Relaxed structures from a DFT study of Gd on Bi's site in Bi2Te3 (R-3m)

They can include metastable forms and reference structures, such as a clean host or a free molecule. Learned potentials proposed many of the starting structures, and made any amorphous part.

A periodic cell (Bi19GdTe30), relaxed in r2SCAN+rVV10:
50
Lattice="-10.9873 3.8061 0 -2.1975 6.3435 -10.4599 -2.1975 -8.8809 -10.4599" pbc="T T T"
Bi -13.188 -0.001 -18.876
Bi -8.803 -0.016 -18.869
Te -13.207 2.51 -17.155
Te -11.013 -1.304 -17.135
Te -6.616 -1.303 -17.119
Te -13.175 -2.501 -14.266
Te -8.777 -2.495 -14.279
Te -4.366 -2.478 -14.277
Te -6.574 1.32 -14.274
Te -10.988 1.298 -14.229
Te -13.142 5.106 -14.221
Te -8.775 5.115 -14.236
Bi -6.585 -3.791 -12.551
Bi -8.819 0.028 -12.551
Bi -10.987 -3.79 -12.512
Bi -13.178 -0.008 -12.533
Bi -4.394 0.029 -12.522
Bi -6.589 3.813 -12.487
Bi -10.951 3.864 -12.486
Bi -13.182 7.627 -12.495
Te -8.788 -5.061 -10.48
Te -4.424 -5.032 -10.454
Te -10.994 -1.257 -10.476
Te -6.557 -1.285 -10.453
Te -10.988 6.345 -10.457
Te -6.598 6.33 -10.461
Te -2.219 -1.242 -10.412
Te -8.768 2.528 -10.438
Te -4.393 2.533 -10.443
Gd -4.398 -2.542 -8.546
Bi -2.201 -6.35 -8.418
Bi -8.775 -2.549 -8.418
Bi -10.998 1.244 -8.387
Bi -6.575 1.25 -8.356
Bi -8.798 5.044 -8.408
Bi -4.396 5.062 -8.4
Bi -2.219 1.246 -8.347
Te -6.59 -3.84 -6.75
Te -2.233 -3.84 -6.72
Te -2.199 3.798 -6.653
Te -8.805 -0.055 -6.645
Te -4.401 -0.067 -6.639
Te -10.999 3.757 -6.634
Te -6.614 3.77 -6.646
Te -2.186 -1.241 -3.813
Te -8.774 2.575 -3.795
Te -4.38 2.579 -3.826
Bi -2.212 1.261 -2.09
Bi -6.587 1.3 -2.045
Te -0.014 0.006 -0.016

A periodic cell (Bi19GdTe30, charge +2), relaxed in r2SCAN+rVV10:
50
Lattice="-10.9873 3.8061 0 -2.1975 6.3435 -10.4599 -2.1975 -8.8809 -10.4599" pbc="T T T"
Bi -8.726 -0.097 -18.937
Bi -13.183 0.007 -18.861
Te -6.69 -1.448 -17.101
Te -10.955 -1.226 -17.115
Te -13.254 2.534 -17.126
Te -13.151 -2.514 -14.299
Te -4.407 -2.472 -14.303
Te -10.932 1.345 -14.301
Te -13.211 5.143 -14.273
Te -8.812 -2.507 -14.248
Te -6.645 1.197 -14.033
Bi -13.235 0.035 -12.695
Bi -10.924 3.915 -12.592
Bi -10.992 -3.832 -12.497
Bi -6.607 -3.827 -12.544
Bi -8.929 -0.023 -12.492
Bi -4.374 0.016 -12.45
Bi -6.533 3.844 -12.52
Bi -13.167 7.608 -12.491
Te -8.771 -5.065 -10.457
Te -4.371 -5.01 -10.515
Te -6.659 -1.27 -10.467
Te -4.392 2.517 -10.46
Te -13.053 2.576 -10.47
Te -10.95 6.365 -10.462
Te -8.834 2.552 -10.37
Te -6.596 6.325 -10.443
Te -2.234 6.334 -10.43
Te -11.074 -1.302 -10.298
Gd -4.362 -2.303 -8.826
Bi -8.975 -2.444 -8.515
Bi -2.358 -6.499 -8.397
Bi -2.175 1.293 -8.358
Bi -10.864 1.414 -8.448
Bi -4.403 4.976 -8.373
Bi -6.552 1.268 -8.322
Bi -8.775 5.121 -8.346
Te -5.829 -3.965 -6.678
Te -8.808 -0.029 -6.653
Te -4.354 -0.033 -6.684
Te -2.996 -3.985 -6.591
Te -10.989 3.804 -6.612
Te -6.622 3.759 -6.605
Te -2.184 3.79 -6.624
Te -2.163 -1.253 -3.813
Te -6.526 -1.197 -3.829
Te -8.773 2.581 -3.789
Te -4.364 2.573 -3.837
Bi -2.194 1.297 -2.11
Bi -6.584 1.303 -2.043

A periodic cell (Bi37GdTe57), relaxed in r2SCAN+rVV10:
95
Lattice="-4.3949 10.1496 -10.4599 -15.3822 3.8061 0 -4.3949 12.687 10.4599" pbc="T T T"
Te -4.395 10.147 -10.456
Bi -17.593 12.679 -8.426
Bi -13.197 12.677 -8.435
Bi -8.803 12.684 -8.433
Te -4.397 7.608 -6.727
Te -15.38 11.417 -6.729
Te -10.984 11.421 -6.729
Te -6.596 11.413 -6.729
Te -17.583 15.219 -6.735
Te -13.195 15.205 -6.744
Te -8.787 15.213 -6.721
Te -13.184 17.768 -3.773
Te -10.989 6.358 -3.72
Te -6.595 6.359 -3.723
Te -17.579 10.167 -3.72
Te -13.186 10.169 -3.714
Te -8.792 10.163 -3.726
Te -4.397 10.173 -3.726
Te -15.38 13.97 -3.707
Te -10.983 13.969 -3.716
Te -6.587 13.977 -3.722
Te -17.576 17.775 -3.702
Te -8.775 17.767 -3.712
Bi -13.178 5.083 -2.03
Bi -8.783 5.084 -2.02
Bi -4.387 5.072 -2.035
Bi -15.37 8.888 -2.017
Bi -10.979 8.893 -2.018
Bi -6.588 8.895 -2.038
Bi -17.561 12.697 -2.038
Bi -13.169 12.696 -2.002
Bi -8.793 12.712 -2.039
Bi -19.767 16.522 -2.034
Bi -15.352 16.515 -2.008
Bi -10.975 16.515 -2.02
Bi -6.57 16.507 -2.005
Bi -17.565 20.315 -1.999
Bi -13.172 20.3 -2.029
Bi -8.778 20.309 -2.023
Te -10.989 3.807 0.001
Te -6.593 3.816 0.005
Te -2.2 3.816 0.003
Te -13.187 7.615 -0.001
Te -8.785 7.616 0.007
Te -4.404 7.652 0.024
Te -15.388 11.432 0.004
Te -10.973 11.418 0.007
Te -6.567 11.402 0.028
Te -17.601 15.22 0.041
Te -13.171 15.223 0.018
Te -8.788 15.227 0.008
Te -19.772 19.028 0.024
Te -15.373 19.041 0.026
Te -10.989 19.031 0.009
Te -21.973 22.839 0.01
Te -17.577 22.833 0.014
Te -13.184 22.832 0.002
Gd -4.411 10.144 1.894
Bi -15.399 6.333 2.028
Bi -11.005 6.335 2.02
Bi -13.2 10.148 2.021
Bi -17.591 10.158 2.048
Bi -10.989 13.946 2.038
Bi -13.202 17.745 2.04
Bi -8.807 17.753 2.038
Bi -19.788 21.562 2.042
Bi -15.387 21.562 2.043
Bi -11.004 21.558 2.036
Bi -6.611 6.349 2.063
Bi -8.785 10.127 2.063
Bi -15.396 13.933 2.07
Bi -6.584 13.946 2.074
Bi -17.602 17.764 2.084
Te -15.385 8.87 3.719
Te -11.005 8.878 3.712
Te -6.57 8.88 3.749
Te -17.614 12.697 3.697
Te -13.172 12.673 3.739
Te -8.79 12.675 3.749
Te -19.772 16.453 3.714
Te -10.985 16.482 3.741
Te -6.598 16.495 3.742
Te -13.182 20.284 3.74
Te -15.379 16.484 3.757
Te -17.575 20.312 3.752
Te -10.986 11.426 6.748
Te -6.592 11.437 6.745
Te -17.579 15.229 6.734
Te -13.183 15.233 6.744
Te -8.795 15.241 6.744
Te -19.782 19.049 6.74
Te -15.366 11.418 6.757
Bi -15.373 13.961 8.437
Bi -10.981 13.964 8.448
Bi -6.578 13.97 8.446

A periodic cell (Bi37GdTe57), relaxed in r2SCAN+rVV10:
95
Lattice="-4.3949 10.1496 -10.4599 -15.3822 3.8061 0 -4.3949 12.687 10.4599" pbc="T T T"
Te -4.395 10.149 -10.456
Bi -17.585 12.687 -8.411
Bi -13.19 12.689 -8.414
Bi -8.795 12.694 -8.417
Te -4.4 7.615 -6.697
Te -15.386 11.427 -6.691
Te -10.988 11.427 -6.697
Te -6.597 11.423 -6.698
Te -17.586 15.228 -6.698
Te -13.195 15.225 -6.696
Te -8.792 15.229 -6.685
Te -10.982 6.347 -3.753
Te -6.592 6.351 -3.751
Te -17.574 10.162 -3.753
Te -8.787 10.153 -3.755
Te -4.391 10.157 -3.757
Te -6.58 13.961 -3.752
Te -8.785 17.757 -3.751
Te -13.179 10.157 -3.746
Te -15.378 13.961 -3.743
Te -10.982 13.958 -3.75
Te -17.572 17.762 -3.742
Te -13.192 17.753 -3.731
Bi -8.801 12.706 -2.05
Bi -13.183 5.077 -2.043
Bi -8.79 5.076 -2.03
Bi -4.392 5.063 -2.048
Bi -15.376 8.884 -2.028
Bi -10.985 8.885 -2.029
Bi -6.595 8.889 -2.048
Bi -17.567 12.694 -2.046
Bi -13.179 12.688 -2.013
Bi -19.769 16.509 -2.044
Bi -15.355 16.509 -2.03
Bi -10.977 16.498 -2.016
Bi -6.584 16.503 -2.026
Bi -17.574 20.306 -2.019
Bi -13.186 20.303 -2.027
Bi -8.787 20.3 -2.04
Te -10.988 3.808 0.004
Te -6.592 3.81 0.004
Te -2.199 3.812 0.005
Te -13.185 7.615 0.003
Te -8.786 7.615 0.009
Te -4.399 7.651 0.027
Te -15.385 11.432 0.009
Te -10.981 11.421 0.006
Te -6.566 11.407 0.032
Te -17.608 15.214 0.038
Te -13.182 15.227 0.014
Te -8.786 15.224 0.008
Te -19.776 19.031 0.017
Te -15.377 19.029 0.018
Te -10.988 19.03 0.009
Te -21.972 22.839 0.006
Te -17.578 22.837 0.011
Te -13.184 22.84 0.007
Gd -4.399 10.151 1.904
Bi -15.391 6.343 2.044
Bi -10.995 6.344 2.042
Bi -13.188 10.152 2.045
Bi -8.799 17.76 2.045
Bi -15.382 21.567 2.049
Bi -10.995 21.567 2.048
Bi -6.601 6.358 2.07
Bi -8.781 10.135 2.074
Bi -17.581 10.165 2.067
Bi -15.393 13.944 2.075
Bi -10.985 13.953 2.05
Bi -6.581 13.953 2.077
Bi -17.596 17.764 2.08
Bi -13.194 17.756 2.051
Bi -19.783 21.57 2.054
Te -6.568 8.897 3.726
Te -17.607 12.704 3.728
Te -19.779 16.463 3.731
Te -15.383 8.879 3.761
Te -10.999 8.882 3.766
Te -13.178 12.688 3.769
Te -8.791 12.685 3.779
Te -15.385 16.494 3.782
Te -10.986 16.493 3.769
Te -6.602 16.503 3.769
Te -17.577 20.317 3.773
Te -13.187 20.302 3.77
Te -15.366 11.411 6.716
Te -10.985 11.416 6.712
Te -6.592 11.415 6.707
Te -17.577 15.22 6.7
Te -13.177 15.223 6.711
Te -8.787 15.23 6.713
Te -19.776 19.045 6.716
Bi -15.379 13.955 8.42
Bi -10.988 13.958 8.437
Bi -6.582 13.956 8.433

A periodic cell (Bi19GdTe30), relaxed in HSE06:
50
Lattice="-10.9873 3.8061 0 -2.1975 6.3435 -10.4599 -2.1975 -8.8809 -10.4599" pbc="T T T"
Bi -13.187 -0.009 -18.878
Bi -8.799 -0.02 -18.875
Te -11.006 -1.307 -17.171
Te -13.213 2.502 -17.196
Te -6.615 -1.299 -17.147
Te -4.371 -2.481 -14.25
Te -13.176 -2.497 -14.236
Te -8.773 -2.494 -14.245
Te -10.995 1.282 -14.176
Te -6.566 1.321 -14.241
Te -13.141 5.113 -14.179
Te -8.775 5.126 -14.197
Bi -10.988 -3.792 -12.509
Bi -6.583 -3.788 -12.542
Bi -13.189 -0.008 -12.525
Bi -8.815 0.03 -12.549
Bi -4.394 0.024 -12.515
Bi -6.589 3.818 -12.483
Bi -10.949 3.868 -12.487
Bi -13.185 7.637 -12.489
Te -8.79 -5.061 -10.478
Te -4.423 -5.038 -10.456
Te -10.994 -1.257 -10.48
Te -6.562 -1.283 -10.453
Te -10.987 6.343 -10.463
Te -6.597 6.33 -10.464
Te -2.213 -1.239 -10.416
Te -8.77 2.531 -10.443
Te -4.393 2.534 -10.445
Gd -4.395 -2.538 -8.559
Bi -2.202 -6.349 -8.422
Bi -8.773 -2.551 -8.42
Bi -11.002 1.241 -8.392
Bi -6.572 1.248 -8.362
Bi -2.218 1.243 -8.353
Bi -8.799 5.04 -8.412
Bi -4.395 5.064 -8.404
Te -6.595 -3.853 -6.787
Te -2.228 -3.848 -6.742
Te -8.801 -0.054 -6.679
Te -4.4 -0.045 -6.655
Te -11.002 3.753 -6.666
Te -6.615 3.769 -6.678
Te -2.204 3.797 -6.682
Te -2.186 -1.238 -3.791
Te -8.772 2.575 -3.767
Te -4.38 2.585 -3.797
Bi -2.212 1.255 -2.09
Bi -6.587 1.308 -2.037
Te -0.012 0.005 -0.015

A periodic cell (Bi19GdTe30, charge +2), relaxed in HSE06:
50
Lattice="-10.9873 3.8061 0 -2.1975 6.3435 -10.4599 -2.1975 -8.8809 -10.4599" pbc="T T T"
Bi -8.717 -0.109 -18.944
Bi -13.183 0.001 -18.867
Te -13.274 2.524 -17.161
Te -6.689 -1.445 -17.125
Te -10.947 -1.228 -17.15
Te -13.154 -2.516 -14.275
Te -4.397 -2.477 -14.276
Te -10.955 1.332 -14.253
Te -8.807 -2.509 -14.217
Te -13.191 5.151 -14.217
Te -6.648 1.21 -14.022
Bi -13.248 0.028 -12.686
Bi -10.913 3.915 -12.598
Bi -10.992 -3.837 -12.497
Bi -6.601 -3.831 -12.538
Bi -8.925 -0.014 -12.503
Bi -4.381 0.021 -12.451
Bi -6.534 3.847 -12.518
Bi -13.172 7.619 -12.483
Te -8.771 -5.064 -10.456
Te -4.37 -5.021 -10.516
Te -6.669 -1.263 -10.474
Te -4.394 2.517 -10.46
Te -13.042 2.584 -10.479
Te -10.951 6.361 -10.469
Te -8.842 2.553 -10.372
Te -6.597 6.329 -10.445
Te -2.232 6.337 -10.429
Te -11.068 -1.303 -10.296
Gd -4.36 -2.314 -8.839
Bi -9.006 -2.432 -8.528
Bi -10.833 1.44 -8.468
Bi -2.366 -6.512 -8.409
Bi -2.179 1.289 -8.359
Bi -4.401 4.979 -8.372
Bi -8.769 5.12 -8.35
Bi -6.547 1.272 -8.328
Te -5.796 -4.011 -6.679
Te -8.802 -0.021 -6.686
Te -4.362 -0.025 -6.699
Te -3.018 -4.028 -6.613
Te -10.983 3.813 -6.636
Te -6.622 3.763 -6.628
Te -2.184 3.79 -6.648
Te -6.521 -1.178 -3.789
Te -2.178 -1.243 -3.77
Te -8.778 2.582 -3.766
Te -4.363 2.575 -3.817
Bi -2.197 1.305 -2.107
Bi -6.585 1.316 -2.038

A periodic cell (Bi19GdTe30), relaxed in DD-RSH-CAM:
50
Lattice="-10.9873 3.8061 0 -2.1975 6.3435 -10.4599 -2.1975 -8.8809 -10.4599" pbc="T T T"
Bi -13.188 -0.01 -18.868
Bi -8.799 -0.021 -18.867
Te -13.215 2.5 -17.172
Te -11.006 -1.309 -17.144
Te -6.618 -1.303 -17.118
Te -13.174 -2.496 -14.263
Te -8.769 -2.491 -14.273
Te -4.37 -2.477 -14.28
Te -6.564 1.326 -14.272
Te -10.996 1.283 -14.199
Te -13.135 5.114 -14.201
Te -8.772 5.132 -14.223
Bi -6.582 -3.791 -12.553
Bi -8.813 0.031 -12.56
Bi -10.986 -3.792 -12.519
Bi -13.19 -0.009 -12.536
Bi -4.393 0.024 -12.527
Bi -6.588 3.818 -12.493
Bi -10.945 3.866 -12.496
Bi -13.184 7.637 -12.5
Te -8.789 -5.059 -10.477
Te -4.424 -5.038 -10.456
Te -10.993 -1.257 -10.48
Te -6.565 -1.283 -10.457
Te -10.988 6.343 -10.462
Te -6.597 6.329 -10.463
Te -2.211 -1.236 -10.418
Te -8.769 2.53 -10.439
Te -4.393 2.533 -10.445
Gd -4.397 -2.535 -8.548
Bi -2.206 -6.348 -8.413
Bi -8.773 -2.55 -8.41
Bi -11.005 1.241 -8.38
Bi -6.572 1.245 -8.351
Bi -8.8 5.041 -8.402
Bi -4.398 5.064 -8.393
Bi -2.22 1.243 -8.341
Te -6.59 -3.855 -6.765
Te -2.24 -3.847 -6.717
Te -2.207 3.795 -6.653
Te -8.804 -0.058 -6.649
Te -4.401 -0.052 -6.622
Te -11.003 3.75 -6.636
Te -6.618 3.764 -6.649
Te -2.187 -1.236 -3.821
Te -8.77 2.579 -3.795
Te -4.378 2.586 -3.828
Bi -2.211 1.257 -2.1
Bi -6.585 1.31 -2.047
Te -0.012 0.006 -0.015

A periodic cell (Bi19GdTe30, charge +2), relaxed in DD-RSH-CAM:
50
Lattice="-10.9873 3.8061 0 -2.1975 6.3435 -10.4599 -2.1975 -8.8809 -10.4599" pbc="T T T"
Bi -8.723 -0.105 -18.939
Bi -13.183 0.001 -18.856
Te -6.692 -1.444 -17.103
Te -10.948 -1.23 -17.121
Te -13.268 2.523 -17.133
Te -13.15 -2.512 -14.305
Te -4.399 -2.473 -14.304
Te -10.953 1.338 -14.284
Te -8.805 -2.505 -14.244
Te -13.193 5.152 -14.245
Te -6.642 1.201 -14.028
Bi -13.244 0.028 -12.698
Bi -10.908 3.913 -12.609
Bi -10.991 -3.832 -12.505
Bi -6.6 -3.832 -12.549
Bi -8.934 -0.014 -12.507
Bi -4.373 0.015 -12.454
Bi -6.536 3.847 -12.526
Bi -13.171 7.62 -12.495
Te -8.773 -5.065 -10.459
Te -4.371 -5.017 -10.515
Te -6.674 -1.261 -10.48
Te -4.393 2.519 -10.459
Te -13.035 2.585 -10.482
Te -10.952 6.359 -10.468
Te -8.841 2.554 -10.37
Te -6.597 6.328 -10.444
Te -2.232 6.337 -10.428
Te -11.072 -1.306 -10.294
Gd -4.359 -2.305 -8.831
Bi -8.986 -2.442 -8.512
Bi -2.362 -6.506 -8.398
Bi -10.857 1.423 -8.45
Bi -4.404 4.98 -8.363
Bi -6.549 1.269 -8.317
Bi -2.18 1.287 -8.347
Bi -8.772 5.118 -8.34
Te -5.811 -4.002 -6.676
Te -8.808 -0.027 -6.66
Te -4.362 -0.031 -6.665
Te -3.011 -4.018 -6.587
Te -10.986 3.804 -6.609
Te -6.625 3.758 -6.6
Te -2.186 3.788 -6.62
Te -6.519 -1.171 -3.818
Te -2.172 -1.24 -3.804
Te -8.775 2.587 -3.791
Te -4.36 2.575 -3.847
Bi -2.195 1.305 -2.118
Bi -6.583 1.316 -2.048
